Computed values

C14 Laves phase Cr2Ti by PBE0 → lattice parameter a 4.911 Å, lattice parameter c 7.849 Å; vs expt.: a = 4.932, c = 7.961 Å (γ2, hexagonal high-temperature form, X-ray diffraction)
In2Li2SiS6 (Cc) by HSEsol → lattice parameter a 12.033 Å, b-axis length 7.006 Å, lattice parameter c 12.017 Å, unit-cell angle β 110.17 deg; vs expt.: a = 12.074, b = 7.022, c = 12.08 Å (single crystal, 296 K, single-crystal diffraction, on the paper's own axes)
monticellite (CaMgSiO4) (Pnma) by HSE → lattice parameter a 11.130 Å, b-axis length 6.365 Å, lattice parameter c 4.817 Å; vs expt.: a = 11.105, b = 6.381, c = 4.821 Å (diffraction, on the paper's own axes)
BaLa2In2Se7 (Pbam) by GGA-PBE → lattice parameter a 12.273 Å, b-axis length 13.091 Å, lattice parameter c 4.237 Å
h-MnLuO3 (P6_3cm) by r2SCANh → lattice parameter a 6.013 Å, lattice parameter c 11.352 Å; vs expt.: a = 6.046, c = 11.41 Å (hexagonal)
scheelite-type KIO4 by RPBE → lattice parameter a 6.033 Å, lattice parameter c 13.955 Å; vs expt.: a = 5.75, c = 12.63 Å (tetragonal)
monoclinic B2S3 by LAK → lattice parameter a 4.115 Å, b-axis length 10.799 Å, lattice parameter c 18.862 Å, unit-cell angle β 96.96 deg
sulvanite NbCu3S4 by HSEsol → lattice parameter a 5.476 Å; vs expt.: a = 5.5 Å (294 K, diffraction)
barium bismuth iron sulfide Ba2BiFeS5 (Pnma) by PBE+D3 → lattice parameter a 11.993 Å, b-axis length 8.883 Å, lattice parameter c 8.625 Å; vs expt.: a = 12.121, b = 8.913, c = 8.837 Å (293 K, diffraction, on the paper's own axes)
HgCdSBr (Cmmm) by r2SCAN+rVV10 → lattice parameter a 9.548 Å, b-axis length 16.427 Å, lattice parameter c 5.466 Å
SmNaP2S6 (P2_1/c) by HSE → lattice parameter a 11.926 Å, b-axis length 7.377 Å, lattice parameter c 11.131 Å, unit-cell angle β 112.61 deg
neodymium boride NdB4 (P4/mbm) by rev-vdW-DF2 → lattice parameter a 7.219 Å, lattice parameter c 4.108 Å; vs expt.: a = 7.219, c = 4.102 Å (tetragonal)
Pd2Ga intermetallic (Pnma) by revPBE → lattice parameter a 5.624 Å, b-axis length 4.122 Å, lattice parameter c 7.935 Å; vs expt.: a = 5.493, b = 4.064, c = 7.814 Å (diffraction, on the paper's own axes)
Heusler-type Mn3Si by AM05 → lattice parameter a 5.540 Å; vs expt.: a = 5.715 Å (diffraction)
thorium silicide ThSi (Pnma) by r2SCAN0 → lattice parameter a 7.920 Å, b-axis length 4.149 Å, lattice parameter c 5.924 Å; vs expt.: a = 7.88, b = 4.15, c = 5.89 Å (diffraction, on the paper's own axes)
demicheleite-(Cl) (BiSCl) by vdW-DF3-opt2 → lattice parameter a 7.780 Å, b-axis length 3.995 Å, lattice parameter c 9.856 Å; vs expt.: a = 7.7, b = 4, c = 9.87 Å (diffraction, on the paper's own axes)